{"formula": "Na2TlBiIBr5", "sg": "P1, No. 1", "xc": "vdW-DF-C09", "remark": "doubtful: it includes the strain energy of another functional's geometry", "formation energy from the elements [eV per atom]": -1.3}
{"formula": "TiCrN", "sg": "P4/nmm, No. 129", "xc": "optB86b-vdW", "formation energy from the elements [eV per atom]": -1.3}
{"formula": "NaTlTeSe4", "sg": "Cm, No. 8", "xc": "r2SCAN+SOC", "remark": "doubtful: it includes the strain energy of another functional's geometry", "formation energy from the elements [eV per atom]": -0.4}
{"formula": "KICl2", "sg": "P63/mmc, No. 194", "xc": "DFT (PBEsol)", "formation energy from the elements [eV per atom]": -1.2}
{"formula": "NbAgCu4", "sg": "F-43m, No. 216", "xc": "DFT-LDA", "formation energy from the elements [eV per atom]": 0.1}
{"formula": "CoZn3Te4", "sg": "P-42m", "xc": "PET-OMat-S (machine-learned potential)", "formation energy from the elements [eV per atom]": -0.3}
{"formula": "Bi2InS4Cl", "sg": "C2/m, No. 12", "xc": "r2SCAN meta-GGA", "formation energy from the elements [eV per atom]": -0.7}
{"formula": "chalcopyrite InGaP2", "sg": "I-42d", "xc": "HSE06 hybrid DFT", "formation energy from the elements [eV per atom]": -0.4}
{"formula": "Sr2Sc2O5", "sg": "C2/m, No. 12", "xc": "r2SCAN+D3(BJ)-ATM", "formation energy from the elements [eV per atom]": -3.5}
{"formula": "Ti3Fe", "sg": "Immm, No. 71", "xc": "DFT (PBEsol)", "formation energy from the elements [eV per atom]": -0.2}
{"formula": "IrGa", "sg": "Pnma", "xc": "DFT-LDA", "remark": "doubtful: it includes the strain energy of another functional's geometry", "formation energy from the elements [eV per atom]": -0.3, "measured": "IrGa (Pm-3m): formation enthalpy -86.6 kJ/mol (give or take 0.019, by direct synthesis calorimetry)"}
{"formula": "Ta2Nb5", "sg": "I4/mmm, No. 139", "xc": "vdW-DF", "formation energy from the elements [eV per atom]": 0.0}
{"formula": "TiNbGeC", "sg": "P-6m2, No. 187", "xc": "DFT-LDA", "formation energy from the elements [eV per atom]": -0.8}
{"formula": "Ba2Cd3Ag", "sg": "R-3m, No. 166", "xc": "rev-vdW-DF2", "formation energy from the elements [eV per atom]": -0.3}
{"formula": "LaBr3", "sg": "Cmcm, No. 63", "xc": "rVV10", "formation energy from the elements [eV per atom]": -2.3, "measured": "LaBr3 (P63/m): formation enthalpy -904.3 kJ/mol (298.15 K, quoted from Cordfunke and Konings' critical assessment)"}
{"formula": "BaScCuS3", "sg": "Cmcm", "xc": "PET-MAD-S 1.6 (machine-learned potential)", "formation energy from the elements [eV per atom]": -1.9}